## Fe6Pd5Pt (space group P4/mmm), -2.4% uniaxial deformation along [100]
DFT (PBE) results
lattice constant c: 22.91 Å
ρ_calc: 10.75 g/cm3
mean nearest-neighbour (NN) spacing: 2.643 Å
distance from platinum to the closest atom in its first coordination shell: 2.643 Å
d_max from Pt to its first coordination shell: 2.710 Å
mean transverse strain ε_trans: 0.589 %

## Ag2ZnSnTe4 (space group Aem2)
DFT (PBEsol) results
average DOS within approximately ±0.4 eV of the Fermi level: 0.263 states/eV per atom
energy difference ΔE with respect to the I-4 ordered configuration: 49.87 meV atom⁻¹

## Al5Cu (space group Pmmn)
DFT (PBEsol) results
average DOS within approximately ±0.4 eV of the Fermi level: 0.393 states/eV per atom

## AlIn2Sb3 (space group Cm), Cm chemical order, 44% hetero-pairs
PET-OMat-S (machine-learned potential) results
enthalpy of formation: -0.1 eV atom⁻¹

## Ca2HN (space group P-3m1), -2% uniaxial deformation along [0001]
DFT (PBEsol) results
min. optical phonon freq. at Γ (imag. as negative): 185.2 cm^-1
ε∞ (isotropic average): 5.712

## Bi2I2MnP2 (space group R-3m), -1% (0001) biaxial strain
DFT-LDA results
average volume per atom: 25 Å³ per atom

## Ti3Pt3Ge2Si (space group I-4m2), +3% biaxial strain in the (001) plane
PET-OMAD-S (machine-learned potential) results
average volume per atom: 17 Å³ per atom

## Cd4SSe2Te (space group Pmm2), -2% uniaxial deformation along [010]
DFT (PBEsol) results
theoretical minimum direct band gap: 0.311 eV

## GeN2Sn (space group I-42d), P = 16 GPa
DFT-LDA results
theoretical energy band gap: 0.0 eV

## GeSi3 (space group Cm), -3% (001) biaxial strain
HSE06@PBE results
theoretical minimum direct band gap: 0.930 eV

## Cd3Ge2Pt3 (space group Pmm2)
SCAN results
remark: doubtful
average DOS within approximately ±0.2 eV of the Fermi level: 0.292 states/eV per atom

## Al2As3GaIn3N3 (space group Cm)
PET-MAD-S 1.6 (machine-learned potential) results
Hill shear modulus: 43.26 GPa
Hill-averaged Young's modulus: 112.0 GPa
Poisson's ratio (Voigt–Reuss–Hill average): 0.294
Vickers hardness predicted by an empirical model: 6.533 GPa
longitudinal wave speed cL in a polycrystal: 5.244 km/s
transverse sound velocity vt of the polycrystalline aggregate: 2.832 km/s

## MgPb2S2Se (space group Imm2), +1.5% (100) biaxial strain
DFT (PBE) results
average volume per atom: 26 Å³ per atom

## CaSe2 (space group I4/mmm), uniaxial strain ∥ [001]: +3%, transverse dimensions constant
r2SCAN+rVV10 results
theoretical energy band gap: 0.5 eV

## GeSb2SnTe5 (space group Cm), +2% (010) biaxial strain
DFT (PBEsol) results
average volume per atom: 32 Å³ per atom

## InLa2O6Sc (space group Fm-3m), with the lattice vectors of La2ScTiO6
revPBE results
theoretical energy band gap: 2.5 eV

## Ag3Cd8Gd2 (space group I-42m)
PBE+U results
average volume per atom: 23 Å³ per atom

## CuIrNiRu (space group Pmm2), -1% uniaxial deformation along [100]
PET-OMat-S (machine-learned potential) results
strain energy per atom: 1.374 meV atom⁻¹
uniaxial stress σ (positive in tension): -3.466 GPa

## Ga2NiS4 (space group C2/m)
rev-vdW-DF2 results
distance from sulfur to the closest atom in its first coordination shell: 2.235 Å
d_max from S to its first coordination shell: 2.390 Å

## 2H-Se2W, -3% uniaxial deformation along [0001]
DFT-LDA results
strain energy per atom: 3.580 meV atom⁻¹
uniaxial stress σ (positive in tension): -2.113 GPa

## AlGa2Sb3 (space group P3m1)
rSCAN results
theoretical energy band gap: 0.7 eV

## CdHg4Te6Zn (space group Cm)
DFT (PBEsol) results
average of the 4 shortest interatomic distances from the Te site: 2.786 Å

## AuFeNi2 (space group Pmma)
DFT (PBEsol) results
net magnetization: 1.1 μ_B/atom

## fluorite CdF2 (space group Fm-3m), uniaxial strain ∥ [110]: -4.5%, transverse dimensions constant
HSE06@PBE results
theoretical minimum direct band gap: 5.640 eV
lab value: unstrained CdF2 (Fm-3m): smallest direct gap 8.7 eV